Calculated properties

CoNiGe2 [Pmc21], -1% biaxial strain in the (100) plane by DFT (PBE) => average DOS within approximately ±0.2 eV of the Fermi level 0.334 states/eV per atom, strain energy per atom 0.960 meV/atom, mean biaxial stress (tension positive) -1.505 GPa
matlockite (PbFCl) [P4/nmm], at 4 GPa by PBE0 => computed smallest valence-to-conduction band gap at the same k-point 5.389 eV [measured: PbFCl (P4/nmm) at ambient pressure: band gap = 5.2 eV (single crystal, reflection spectroscopy)]
Ag$_2$CuPb [Pmn2$_1$] by DFT (r2SCAN) => theoretical density 10.81 g/cm3, average nearest-neighbor distance 2.821 angstrom, a-axis length 4.618 angstrom, lattice parameter c 5.981 angstrom, avg. NN distance at the Pb site (12 neighbors) 3.029 angstrom
SrPbHf$_2$Se$_6$ [Amm2] by MACE-MPA-0 (machine-learned potential) (remark: without LO-TO splitting) => highest Γ-point phonon frequency 218 cm-1
ScGa$_3$Al$_2$N$_6$ [Cm] by DFT (PBE) => electron band mass 0.24 m_e
WN$_2$ [Fd-3m] by DFT (PBEsol) => average volume per atom 25.6 Å3/atom [measured: WN2 (R-3m): volume = 13.18 Å³/atom (diffraction)]
KCo$_2$Zn$_9$ [P6/mmm], at 3 gigapascals by DFT (r2SCAN) (remark: doubtful: the cell's symmetry or starting geometry may have kept it from a lower structure) => ΔV/V$_0$ -5.484 %
SnWS2Se2 [P3m1] by r2SCAN+rVV10 => elastic stiffness c33 37.77 GPa, elastic stiffness c44 11.75 GPa, ν (Hill average) 0.237
Ga5PAs3Sb [R3m], on the lattice of In5PAs3Sb by DFT (PBEsol) => average nearest-neighbor distance 2.608 angstrom, avg. NN distance at the Ga site (4 neighbors) 2.657 angstrom
BaCaF$_2$Cl$_2$ [R3m] by PBE+D3 (remark: without LO-TO splitting) => highest Γ-point phonon frequency 298 cm-1
zinc-blende AlP [F-43m] by DFT (PBEsol) => average volume per atom 20.4 Å3/atom
La [Im-3m], at 2 gigapascals by DFT (PBEsol) => average DOS within approximately ±0.2 eV of the Fermi level 2.704 states/eV per atom, mean Fermi velocity ⟨v$_F$⟩ 3.300 10⁵ m/s
KNaHI [P4mm] by DFT (r2SCAN) => G$_H$ 3.88 GPa, E$_{Hill}$ 10.60 GPa, elastic stiffness c11 29.03 GPa, elastic stiffness c12 5.96 GPa, elastic stiffness c13 5.33 GPa
LaYCuS4 [I4mm], at 10 GPa by PET-MAD-S 1.6 (machine-learned potential) => average volume per atom 18.5 Å3/atom
InAlAsSb [R3m] by LAK => average volume per atom 30.3 Å3/atom
ZrPt$_2$Si$_3$ [Pmc2$_1$] by PET-OMat-S (machine-learned potential) => average volume per atom 16.4 Å3/atom
ReMoO$_6$ [P4/nmm], -3% isotropic strain within the (001) plane by DFT (PBEsol) => computed bandgap energy 0.00 eV
Zr6MnTe2 [P-62m], +3% biaxial strain in the (10-10) plane by DFT (r2SCAN) => computed bandgap energy 0.00 eV
TiO$_2$ [P4$_2$/nmc], lattice parameters set to HfO$_2$ values by DFT (PBEsol) => lowest optical phonon frequency at Γ (imaginary shown as negative) -123.9 cm-1, mean electronic dielectric constant ε$_∞$ 8.716, long-wavelength index of refraction (isotropic average) 2.952, signed birefringence (n$_ε$ − n$_ω$) -0.582 [measured: unstrained TiO2 (anatase, I41/amd): refractive index = 2.554 (at 589 nm); unstrained TiO2 (rutile, P42/mnm): electronic permittivity = 7.3 (square of refractive index), size of the birefringence = 0.287 (visible)]
MnFeNi$_6$ [P4/mmm] by DFT (PBE) => net spin moment 1.25 μB per atom
Ta$_3$WN$_4$ [Imm2], -2% isotropic strain within the (010) plane by SevenNet-l3i5 (machine-learned potential) => strain energy per atom 18.83 meV/atom, mean biaxial stress (tension positive) -14.12 GPa
YGa$_2$AlN$_4$ [Pm] by PET-OMAD-S+D3(BJ) (machine-learned potential) => lowest optical phonon frequency at Γ (imaginary shown as negative) 112.9 cm-1
wurtzite GaAs [P63mc] by GFN1-xTB (tight binding) => G$_H$ 28.91 GPa, E$_{Hill}$ 73.67 GPa, elastic stiffness c11 96.62 GPa, elastic stiffness c12 36.65 GPa, elastic stiffness c13 26.48 GPa, elastic stiffness c33 117.3 GPa [measured: GaAs (F-43m): Young's modulus = 117 GPa; GaAs (phase not stated): shear modulus = 46.6 GPa (isotropic average)]
Mn$_2$GaAlGe$_2$ [P4mm], -0.8% isotropic strain within the (110) plane by DFT (PBEsol) => DOS at the Fermi level 0.669 states/eV per atom, spin polarisation of the electronic states near the Fermi level -71.20 %, maximum spin magnetic moment on a single atom 1.681 Bohr magnetons, strain energy per atom 1.923 meV/atom, mean biaxial stress (tension positive) -2.364 GPa
GeSi$_9$ [I-4] by DFT (PBEsol) (remark: doubtful) => electron band mass 0.26 m_e
Sr$_2$RhO$_4$ [I4/mmm] by DFT (LDA) => net spin moment 0.09 μB per atom
ZrTi$_3$O$_8$ [Cm], +1.6% isotropic strain within the (100) plane by DFT (PBE) (remark: doubtful) => electron band mass 2.45 m_e
HfTiO$_4$ [Cm], +3% isotropic strain within the (010) plane by PW91 (remark: doubtful) => m$_h$* (harmonic average over directions) 4.029 m_e
Si$_5$C$_4$Ge [R3m] by r2SCAN+SOC (remark: doubtful: it includes the strain energy of another functional's geometry) => formation energy per atom -0.05 eV per atom
CaCd$_2$As$_2$ [P-3m1] by PBE+D3(BJ) => computed bandgap energy 0.32 eV
GaSi$_2$ [P-3m1] by DFT (LDA) => computed bandgap energy 0.00 eV
cubic CsPbBr$_3$ by DFT (LDA) => average volume per atom 38.2 Å3/atom [measured: volume = 40.45 Å³/atom (diffraction)]